Calculated properties

| formula | symmetry | case | functional | remark | result | experiment |
|---|---|---|---|---|---|---|
| Cs2Li3At5 | C2/m | +3.6% biaxial strain in the (100) plane, other dimensions held | DFT (r2SCAN) | - | wavenumber of the lowest-lying optical phonon at the Brillouin zone centre (negative if imaginary) -60.50 1/cm | - |
| Ga$_{5}$As$_{4}$Sb | R3m | - | DFT (PBEsol) | without LO-TO splitting | highest phonon wavenumber at q = 0 (without LO–TO splitting) 263 1/cm | - |
| MgZnS$_{2}$ | P3m1 | under uniaxial strain of +2% in the [1$\bar{1}$00] direction | RS-DDH | - | calculated energy band gap 4.0 eV | - |
| TiVSi | P4/nmm | - | N12 | - | wavenumber of the lowest-lying optical phonon at the Brillouin zone centre (negative if imaginary) 175.7 1/cm | - |
| YSc$_{2}$InN$_{4}$ | P4/mmm | - | hybrid DFT (HSE06) | doubtful: it includes the strain energy of another functional's geometry | heat of formation -1.4 eV atom⁻¹ | - |
| Ruddlesden-Popper Sr$_{2}$TiO$_{4}$ | - | (110) in-plane biaxial strain of +0.5% | DFT (PBEsol) | - | wavenumber of the lowest-lying optical phonon at the Brillouin zone centre (negative if imaginary) 109.3 1/cm; isotropic average of the lattice thermal conductivity tensor at 300 K 5.199 W m⁻¹ K⁻¹; basal-plane (⊥ c) lattice thermal conductivity at T = 300 K 5.689 W m⁻¹ K⁻¹; c-axis component of the lattice thermal conductivity tensor at 300 K 4.218 W m⁻¹ K⁻¹; mean phonon thermal conductivity κ$_{ph}$ at 300 K, excluding phonon-isotope scattering 5.215 W m⁻¹ K⁻¹ | Sr2TiO4 (I4/mmm): thermal conductivity = 2.9 W/(m K) (film, 200 nm, along c, 295 K, time-domain thermoreflectance) |
| SiGe | I212121 | - | GW (G0W0 from PBE) | - | calculated energy band gap 0.8 eV | Si0.5Ge0.5 (alloy, amorphous): optical gap = 1.45 eV (film, hydrogenated a-Si,Ge:H, about 50 at.% Ge, glow discharge, Tauc plot) |
| Cd$_{3}$Hg$_{2}$Zn$_{3}$S$_{8}$ | P3m1 | (0001) in-plane biaxial strain of -1% | hybrid DFT (HSE06) | - | wavenumber of the lowest-lying optical phonon at the Brillouin zone centre (negative if imaginary) 19.02 1/cm | - |